DFT results

[DFT-PBE] CdZnTe2 in Cm, No. 8, (010) face, film thickness 8.8 Å (remark: doubtful: it includes the strain energy of another functional's geometry): surface energy = 0.20 J/m2
[DFT-PBE] ZnCdO2 in P-4m2: volume = 14.6 Å³/atom
[AM05] InGa2PAs2 in Imm2, No. 44, As_P^0 defect, 30-atom simulation cell: theoretical widest gap near the Fermi level = 0.451 eV, theoretical gap between filled and empty levels = 0.451 eV
[DFT-r2SCAN] W4Mo3 in I4/mmm, (110) surface, 11.1 Å film: surface energy = 3.36 J/m2
[DFT-PBE] 2H-zinc sulfide (remark: doubtful: it includes the strain energy of another functional's geometry): formation energy = -0.81 eV/atom [experiment: ZnS (phase not stated): formation enthalpy -48.5 kcal/mol, or -1.05 eV/atom (298 K)]
[DFT-r2SCAN] AlN (aluminum nitride) in Fm-3m, No. 225, (001) face, film thickness 12.2 Å: ionization potential = 4.92 eV [experiment: AlN (P63mc): ionisation energy 9.5 eV (air-exposed epitaxial film, unchanged after sputter and anneal, synchrotron ARUPS)]
[DFT-r2SCAN] SrTiO3 (strontium titanate) in R3m, No. 160, vanadium dopant on a Ti site, 25% V-doped (remark: doubtful): net spin moment of the cell = 1 μB
[DFT-PBE] Pb5S2Se2Te in R-3m, No. 166, (11-20) face, film thickness 8.6 Å: ionization potential = 4.65 eV
[DFT-PBE] SnGe in F-43m, No. 216: density of states within about 0.4 eV of the Fermi level = 0.082 states/eV per atom
[DFT (LDA)] IrPtGeSi in P21/m, No. 11, (010) face, film thickness 5.4 Å: work function = 4.99 eV
[vdW-DF] VSe2 (vanadium diselenide) in P-3m1, No. 164 (remark: doubtful: it includes the strain energy of another functional's geometry): formation energy = -0.59 eV/atom
[DFT-PBEsol] NaLiTaNbO6 in R3: formation energy = -2.75 eV/atom
[PBE+D3(BJ)] antifluorite lithium selenide in Fm-3m, No. 225, V_Se^0 defect, in the selenium-rich limit, using a cell of 48 atoms (remark: doubtful: it includes the strain energy of another functional's geometry): formation energy = 4.84 eV
[PBE+D3(BJ)] Sb6STe8 in C2/m, sheet, 1 layer: formation energy = -0.06 eV/atom
[PBE+D3(BJ)] HfO2 (hafnium oxide) in P-3m1, No. 164, two-dimensional (2D) nanosheet, 3 monolayers: cleavage energy = 0.36 J/m2
[DFT-r2SCAN] wurtzite MgSe in P63mc, (11-20) surface, 8.4 Å film: ionization potential = 6.59 eV
[DFT (LDA)] InGa3Sb4 in P-43m (remark: doubtful): transverse speed of sound in a polycrystal = 1.738 km/s, elastic Debye temperature = 188.8 K
[DFT (LDA)] PdPt5Ge3 in Amm2, No. 38: density = 16.13 g/cm³, mean distance to the nearest neighbour = 2.479 Å, lattice constant a = 3.428 Å, lattice constant b = 11.70 Å, lattice constant c = 6.672 Å, mean distance from Pd to its 4 nearest neighbours = 2.479 Å
[DFT-PBE] Si4Ge3C in P-43m, No. 215, O_i^0 defect, 32-atom simulation cell: density of states within about 0.4 eV of the Fermi level = 0.065 states/eV per atom
[DFT-PBEsol] HfTi2VO8 in Pm, No. 6: mean distance from Ti to its 5 nearest neighbours = 1.901 Å
[CHGNet 0.3.0 (machine-learned potential)] awaruite (Ni3Fe): volume = 10.9 Å³/atom [experiment: volume 11.14 Å³/atom (diffraction)]
[MACE-MPA-0 (machine-learned potential)] YNbO4 (yttrium niobate) in P21, No. 4: volume = 12.5 Å³/atom [experiment: YNbO4 (C2/c): volume 12.22 Å³/atom (diffraction)]
[DFT-PBEsol] defect chalcopyrite CdAl2Te4: lattice constant a = 6.125 Å, lattice constant c = 11.78 Å, density = 5.085 g/cm³, mean distance to the nearest neighbour = 2.658 Å, mean distance from Al to its 4 nearest neighbours = 2.636 Å [experiment: a = 6.011, c = 12.21 Å (defect chalcopyrite, 298 K, structure uncertain), density 5.1 g/cm³ (defect chalcopyrite, structure assignment uncertain)]
[DFT-PBE] NaBiSO in I41md, No. 109: hole mass (harmonic mean over directions) = 0.306 m_e
[DFT-PBE] t-zirconia: theoretical smallest direct gap = 4.165 eV [experiment: ZrO2 (tetragonal, P42/nmc): smallest direct gap 5.87 eV (film, nanostructure, 5 nm layers in Al2O3 nanolaminate, Al2O3 absorption subtracted, optical transmission and reflection)]
[DFT-PBE] Au5Ag in C2/m: density of states within about 0.2 eV of the Fermi level = 0.266 states/eV per atom
[DFT-PBE] LiFeAs (lithium iron arsenide) in P4/nmm, No. 129: magnetic moment = 0.14 μB/atom
[SevenNet-l3i5 (machine-learned potential)] Sn2GeSi in P3m1, No. 156, Sb_Si defect (next to 4 Sn), 1/8 substitution: substitution energy = 0.07 eV
[DFT-PBEsol] ScAuGe in P63mc, No. 186, (10-10) face, film thickness 11.2 Å: work function = 4.84 eV
[PW91] Li2TaNbO6 in R3, neutral Ta vacancy, 40-atom cell: net spin moment of the cell = 5 μB, largest spin moment on one atom = 0.925 μB
[revPBE+D3(BJ)] β-gallium oxide in C2/m, No. 12, (100) face, film thickness 11.9 Å (remark: doubtful: it includes the strain energy of another functional's geometry): surface energy = 0.81 J/m2
[DFT-r2SCAN] TaTe4 in P4/mcc, (110) surface, 18.4 Å film: mean distance to the nearest neighbour = 2.855 Å, distance between the film's outermost nuclei = 18.07 Å, shortest distance between two atoms = 2.743 Å